{"compound": "Nb3VAs4Te4", "space_group": "C2", "system": "at 6 gigapascals", "method": "HSE06", "net spin moment [Bohr magnetons per atom]": 0.19}
{"compound": "Y2TaN3O", "space_group": "Immm", "method": "LDA", "remark": "doubtful: the gap is so narrow that the bands may be crossed or inverted", "computed direct band gap [eV]": 0.124}
{"compound": "NiCu", "space_group": "Pm-3m", "method": "HSEsol", "net spin moment [Bohr magnetons per atom]": 0.29}
{"compound": "Na2BeSnP2", "space_group": "P3m1", "method": "SevenNet-l3i5 (machine-learned potential)", "volume per atom [Å3/atom]": 21.1}
{"compound": "ZnSe (zinc monoselenide)", "space_group": "P63/mmc", "observed": "ZnSe (F-43m): volume 22.76 Å³/atom (diffraction)", "method": "rev-vdW-DF2", "volume per atom [Å3/atom]": 19.2}
{"compound": "Ti3Se4", "space_group": "C2/m", "method": "r²SCAN", "remark": "doubtful", "maximum local spin moment [μB]": 0.585}
{"compound": "C4H8N2O2Se", "space_group": "P-1", "method": "DSH", "computed energy gap [eV]": 4.98}
{"compound": "Mn2Co3Au3", "space_group": "Pmmm", "method": "GGA-PBEsol", "lowest Γ-point phonon frequency excluding acoustic modes (imaginary reported as negative) [cm⁻¹]": 77.76}
{"compound": "W2TiO6", "space_group": "P-6m2", "method": "rVV10", "lowest Γ-point phonon frequency excluding acoustic modes (imaginary reported as negative) [cm⁻¹]": -230.8}
{"compound": "ordered ScHf2.5Zr0.5N4", "space_group": "I4/mmm", "system": "-3% (110) biaxial strain", "method": "rSCAN", "density of electronic states g(E) within roughly 0.4 eV on either side of the Fermi level [states/eV per atom]": 0.263}
{"compound": "CaLa2HfO6", "space_group": "R-3", "method": "MACE-MPA-0 (machine-learned potential)", "modulus of rigidity (Hill average) [GPa]": 55.03, "VRH-averaged elastic modulus E [GPa]": 137.7, "C11 [GPa]": 209.6, "C12 [GPa]": 88.33, "C13 [GPa]": 35.57, "C33 [GPa]": 132.2}
{"compound": "titanite-type CaGe2O5", "space_group": "C2/c", "system": "-2.4% biaxial strain in the (100) plane", "observed": "unstrained CaGe2O5 (phase not stated): density 4.86 g/cm³", "method": "r²SCAN", "lattice parameter a [angstrom]": 6.577, "b lattice parameter [angstrom]": 8.598, "c-axis length [angstrom]": 6.731, "mass density [g/cm³]": 4.991, "mean NN distance [angstrom]": 1.820, "minimum first-shell distance around O [angstrom]": 1.740}
{"compound": "CdAu5Zn2", "space_group": "I4/mmm", "method": "LDA (VWN)", "density of electronic states g(E) within roughly 0.2 eV on either side of the Fermi level [states/eV per atom]": 0.310}
{"compound": "Zr3Ta5Si8", "space_group": "Pm", "method": "SCAN", "remark": "doubtful: it includes the strain energy of another functional's geometry", "heat of formation [eV/atom]": -0.57}
{"compound": "TiTaMoCo", "space_group": "F-43m", "method": "MACE-MPA-0 (machine-learned potential)", "heat of formation [eV/atom]": -0.22}
{"compound": "RuZrTaN2", "space_group": "R3m", "method": "LDA", "density of electronic states g(E) within roughly 0.2 eV on either side of the Fermi level [states/eV per atom]": 0.565}
{"compound": "Cu2ZnGeS2Te2", "space_group": "C2", "system": "-1.2% biaxial strain in the (001) plane", "method": "r²SCAN", "computed direct band gap [eV]": 0.391}
{"compound": "La2Lu2SiGeO", "space_group": "Cmcm", "method": "BEEF-vdW", "density of electronic states g(E) within roughly 0.4 eV on either side of the Fermi level [states/eV per atom]": 0.755}
{"compound": "Pb2MgMoO6", "space_group": "C2/m", "method": "MS-PBEl", "electron effective mass m* [m_e]": 1.00}
{"compound": "Li2CdSn", "space_group": "F-43m", "system": "lattice fixed to that of Li2MgSn", "method": "HSE06", "computed energy gap [eV]": 0.00}
{"compound": "SbOBr (antimonyl bromide)", "space_group": "P4/nmm", "method": "mTASK", "computed direct band gap [eV]": 3.443}
{"compound": "RhBiSe", "space_group": "P213", "system": "at 3 gigapascals", "method": "r²SCAN", "directionally averaged hole effective mass (harmonic mean) [m_e]": 0.324}
{"compound": "SnTiMoSe6", "space_group": "P3m1", "system": "lattice fixed to that of SnZrMoSe6", "method": "HSE06", "computed energy gap [eV]": 0.00}
{"compound": "Pb2Se3", "space_group": "R-3c", "method": "r2SCAN+rVV10", "density of electronic states g(E) within roughly 0.2 eV on either side of the Fermi level [states/eV per atom]": 0.806}
{"compound": "GdNbO4", "space_group": "I41/a", "system": "-1.2% biaxial strain in the (001) plane", "method": "HSE06", "net spin moment [Bohr magnetons per atom]": 1.17}
{"compound": "BaSrPb2Se4", "space_group": "P2/m", "method": "HSE06", "computed direct band gap [eV]": 2.136, "directionally averaged hole effective mass (harmonic mean) [m_e]": 0.359}
{"compound": "BaCu2Ge", "space_group": "P63/mmc", "method": "r²SCAN", "computed energy gap [eV]": 0.00}
{"compound": "MoH3F3", "space_group": "R3m", "method": "MACE-MPA-0+D3(BJ) (machine-learned potential)", "remark": "doubtful: it relaxed to a cell whose proportions differ from the given one's by over 8%", "volume per atom [Å3/atom]": 9.4}
{"compound": "CeAsSb", "space_group": "P4/nmm", "system": "lattice fixed to that of UAsSb", "method": "PBEsol+SOC", "remark": "doubtful: the average over energy may be far from the value at the Fermi level itself, and can even change the other way", "density of electronic states g(E) within roughly 0.4 eV on either side of the Fermi level [states/eV per atom]": 1.293}
{"compound": "Zn3GeS4", "space_group": "Pmm2", "method": "GGA-PBEsol", "volume per atom [Å3/atom]": 21.0}
{"compound": "MnGeN2", "space_group": "P63/mmc", "method": "SevenNet-l3i5 (machine-learned potential)", "C44 [GPa]": 69.65, "Voigt-Reuss-Hill Poisson ratio ν_VRH": 0.301, "longitudinal sound velocity vl (polycrystalline) [km/s]": 5.553, "polycrystalline shear wave velocity [km/s]": 2.966, "elastic-constant Debye temperature TD [K]": 440.7}
{"compound": "Cu3AsTe4", "space_group": "I-42m", "method": "GGA-PBEsol", "volume per atom [Å3/atom]": 25.8}